Calculations on C10H19N2O4P (P21) with r2SCAN+rVV10 yield a linear pressure coefficient of E_g of -69.0 meV/GPa, a theoretical dE_g/d ln V of 0.74 eV, a theoretical hydrostatic deformation potential of the lowest direct gap (dE/d ln V) of 0.78 eV and a hydrostatic bulk modulus of 10.7 GPa.
Calculations on Y4Al4O11 (P1) with DFT (r2SCAN) yield a linear pressure coefficient of E_g of -1.6 meV/GPa, a theoretical dE_g/d ln V of 0.29 eV, a theoretical hydrostatic deformation potential of the lowest direct gap (dE/d ln V) of 0.05 eV and a hydrostatic bulk modulus of 184 GPa.
Calculations on MnSn2F11 (C2) with r2SCAN+U yield a linear pressure coefficient of E_g of 5.2 meV/GPa, a theoretical dE_g/d ln V of -0.22 eV, a theoretical hydrostatic deformation potential of the lowest direct gap (dE/d ln V) of -0.22 eV, a d ln M/d ln V of 0.00 and a hydrostatic bulk modulus of 43.3 GPa.
Calculations on CaV2O2F8 (C2/m) with r2SCAN+rVV10 yield a linear pressure coefficient of E_g of -75.7 meV/GPa, a theoretical dE_g/d ln V of 1.91 eV, a theoretical hydrostatic deformation potential of the lowest direct gap (dE/d ln V) of 1.41 eV and a hydrostatic bulk modulus of 25.2 GPa.
Experimentally, HfGeO4 (I41/a) has a bulk modulus of 242 GPa. Calculations on HfGeO4 (I41/a) with DFT (r2SCAN) yield a linear pressure coefficient of E_g of 24.4 meV/GPa, a theoretical dE_g/d ln V of -5.74 eV, a theoretical hydrostatic deformation potential of the lowest direct gap (dE/d ln V) of -5.36 eV and a hydrostatic bulk modulus of 236 GPa.
Calculations on Sr4SiAs4 (P-43n) with r2SCAN+rVV10 yield a linear pressure coefficient of E_g of -22.4 meV/GPa, a theoretical dE_g/d ln V of 1.09 eV, a theoretical hydrostatic deformation potential of the lowest direct gap (dE/d ln V) of 1.09 eV and a hydrostatic bulk modulus of 48.9 GPa.
In the lab, CaMg(CO3)2 (R-3) shows a bulk modulus of 94.9 GPa (dolomite, ordered, single crystal, ultrasonic). Calculations on dolomite CaMg(CO3)2 (R-3) with DFT (r2SCAN) yield a linear pressure coefficient of E_g of 15.0 meV/GPa, a theoretical dE_g/d ln V of -1.42 eV, a theoretical hydrostatic deformation potential of the lowest direct gap (dE/d ln V) of -1.01 eV and a hydrostatic bulk modulus of 94.6 GPa.
Calculations on MnSb2O6Te (C2/c) with r2SCAN+U yield a linear pressure coefficient of E_g of -28.9 meV/GPa, a theoretical dE_g/d ln V of 1.25 eV, a theoretical hydrostatic deformation potential of the lowest direct gap (dE/d ln V) of 1.19 eV, a d ln M/d ln V of 0.03 and a hydrostatic bulk modulus of 43.3 GPa.
Calculations on Sr3Sn2S7 (Pbam) with DFT (r2SCAN) yield a linear pressure coefficient of E_g of 23.0 meV/GPa, a theoretical dE_g/d ln V of -1.06 eV, a theoretical hydrostatic deformation potential of the lowest direct gap (dE/d ln V) of -1.72 eV and a hydrostatic bulk modulus of 46.0 GPa.
Calculations on SrAl2S4 (I422) with DFT (r2SCAN) yield a linear pressure coefficient of E_g of -9.1 meV/GPa, a theoretical dE_g/d ln V of 0.35 eV, a theoretical hydrostatic deformation potential of the lowest direct gap (dE/d ln V) of 0.84 eV and a hydrostatic bulk modulus of 37.9 GPa.
Calculations on Bi2Mo3O10(TeO3)2 (C2/c) with DFT (r2SCAN) yield a linear pressure coefficient of E_g of -53.0 meV/GPa, a theoretical dE_g/d ln V of 2.66 eV, a theoretical hydrostatic deformation potential of the lowest direct gap (dE/d ln V) of 2.72 eV and a hydrostatic bulk modulus of 50.3 GPa.
Calculations on Ca6Cr2N6H (R-3) with DFT (r2SCAN) yield a linear pressure coefficient of E_g of -16.3 meV/GPa, a theoretical dE_g/d ln V of 1.54 eV, a theoretical hydrostatic deformation potential of the lowest direct gap (dE/d ln V) of 0.81 eV, a d ln M/d ln V of 3.91 and a hydrostatic bulk modulus of 94.5 GPa.
With DFT (r2SCAN), we obtain for CaP4 (P21/c) a linear pressure coefficient of E_g of -43.4 meV/GPa, a theoretical dE_g/d ln V of 2.25 eV, a theoretical hydrostatic deformation potential of the lowest direct gap (dE/d ln V) of 1.30 eV and a hydrostatic bulk modulus of 51.8 GPa.
Calculations on Pb2TmSbO6 (C2/c) with DFT (r2SCAN) (remark: 4f levels left out) yield a linear pressure coefficient of E_g of -17.7 meV/GPa, a theoretical dE_g/d ln V of 2.22 eV, a theoretical hydrostatic deformation potential of the lowest direct gap (dE/d ln V) of 2.22 eV and a hydrostatic bulk modulus of 126 GPa.
With r2SCAN+rVV10, we obtain for C16H15N3 (P-1) a linear pressure coefficient of E_g of -144 meV/GPa, a theoretical dE_g/d ln V of 1.59 eV, a theoretical hydrostatic deformation potential of the lowest direct gap (dE/d ln V) of 1.60 eV and a hydrostatic bulk modulus of 11.0 GPa.
Calculations on AlCrSbO6 (P42nm) with r2SCAN+U yield a linear pressure coefficient of E_g of 13.9 meV/GPa, a theoretical dE_g/d ln V of -3.25 eV, a d ln M/d ln V of 0.50 and a hydrostatic bulk modulus of 234 GPa.
Calculations on Li2ZrF6 (P-31m) with DFT (r2SCAN) yield a linear pressure coefficient of E_g of 12.3 meV/GPa, a theoretical dE_g/d ln V of -0.81 eV, a theoretical hydrostatic deformation potential of the lowest direct gap (dE/d ln V) of -0.79 eV and a hydrostatic bulk modulus of 65.4 GPa.
Calculations on CaVSi2O6 (C2/c) with r2SCAN+U yield a linear pressure coefficient of E_g of 11.0 meV/GPa, a theoretical dE_g/d ln V of -1.23 eV, a theoretical hydrostatic deformation potential of the lowest direct gap (dE/d ln V) of -1.26 eV, a d ln M/d ln V of 0.18 and a hydrostatic bulk modulus of 111 GPa.
With DFT (r2SCAN), we obtain for LaMnN2 (Pmmn) a linear pressure coefficient of E_g of -9.8 meV/GPa, a theoretical dE_g/d ln V of 1.57 eV, a theoretical hydrostatic deformation potential of the lowest direct gap (dE/d ln V) of 1.10 eV, a d ln M/d ln V of 0.48 and a hydrostatic bulk modulus of 160 GPa.
Calculations on KHS2O7 (P21/c) with DFT (r2SCAN) yield a linear pressure coefficient of E_g of 126 meV/GPa, a theoretical dE_g/d ln V of -2.08 eV, a theoretical hydrostatic deformation potential of the lowest direct gap (dE/d ln V) of -2.18 eV and a hydrostatic bulk modulus of 16.6 GPa.
With r2SCAN+U, we obtain for FeGa2GeO6 (C2/c) a linear pressure coefficient of E_g of 16.9 meV/GPa, a theoretical dE_g/d ln V of -3.10 eV, a theoretical hydrostatic deformation potential of the lowest direct gap (dE/d ln V) of -3.15 eV, a d ln M/d ln V of 0.01 and a hydrostatic bulk modulus of 184 GPa.
With r2SCAN+rVV10, we obtain for C12H14N4O3 (P-1) a linear pressure coefficient of E_g of -137 meV/GPa, a theoretical dE_g/d ln V of 1.66 eV, a theoretical hydrostatic deformation potential of the lowest direct gap (dE/d ln V) of 1.68 eV and a hydrostatic bulk modulus of 12.2 GPa.
When CrF3 (R-3c) is measured, the bulk modulus is 29.2 GPa. Calculations on CrF3 (R-3c) with r2SCAN+U yield a linear pressure coefficient of E_g of 38.0 meV/GPa, a theoretical dE_g/d ln V of -1.47 eV, a theoretical hydrostatic deformation potential of the lowest direct gap (dE/d ln V) of -1.45 eV, a d ln M/d ln V of 0.01 and a hydrostatic bulk modulus of 38.8 GPa.
With r2SCAN+rVV10, we obtain for C12H7LaN2O7 (Cc) a linear pressure coefficient of E_g of -74.6 meV/GPa, a theoretical dE_g/d ln V of 2.12 eV, a theoretical hydrostatic deformation potential of the lowest direct gap (dE/d ln V) of 2.09 eV and a hydrostatic bulk modulus of 28.4 GPa.